Simulation summary

BaCu3O4 (Cmmm, #65)
functional: PBEsol
remark: doubtful
volume: 14.7 Å³/atom
observed: volume 14.97 Å³/atom (diffraction)

Ba2I2MgS2 (I4/mmm, #139)
functional: PBEsol+D3
elastic constant C33: 74.03 GPa
elastic constant C44: 14.84 GPa
Poisson's ratio (Hill average): 0.275
longitudinal speed of sound in a polycrystal: 3.869 km/s
transverse speed of sound in a polycrystal: 2.157 km/s
elastic Debye temperature: 230.0 K

Co3Ru3Ge2Si (P-62m)
functional: r2SCAN
volume: 12.9 Å³/atom

LaRhSi2 (P2_1/m, #11)
functional: r2SCAN
lattice constant a: 4.519 Å
lattice constant b: 4.128 Å
lattice constant c: 8.376 Å
density: 6.464 g/cm³
mean distance to the nearest neighbour: 2.571 Å
β of the conventional cell: 101.5 °

GeMnZr (Pnma, #62), (010) facet, d_slab = 3.7 Å
functional: PBEsol+SOC
density of states within about 0.2 eV of the Fermi level: 0.984 states/eV per atom
largest spin moment on one atom: 3.169 μB
largest orbital moment on one atom, in size: 0.016 μB

Hf2Se6Sn, neutral Hf on the Sn site (Hf_Sn) in a sheet, simulation box of 36 atoms
functional: HSE06
electron affinity: 5.40 eV

famatinite-type AsCu3Se4, I substituting for Se (I_Se), sublattice concentration 1/16
functional: PBEsol
substitution energy: 0.19 eV

Ag3Au12Mn (P4/mmm, #123), neutral Ag vacancy (V_Ag) (site 1 of 2), simulation box of 32 atoms
functional: PBEsol+DMFT
remark: doubtful: differences from other cells or methods may come from unequal k-meshes, smearings or other settings
largest lasting moment of a d shell in the paramagnet: 4.128 μB
largest instantaneous moment of a d shell: 4.196 μB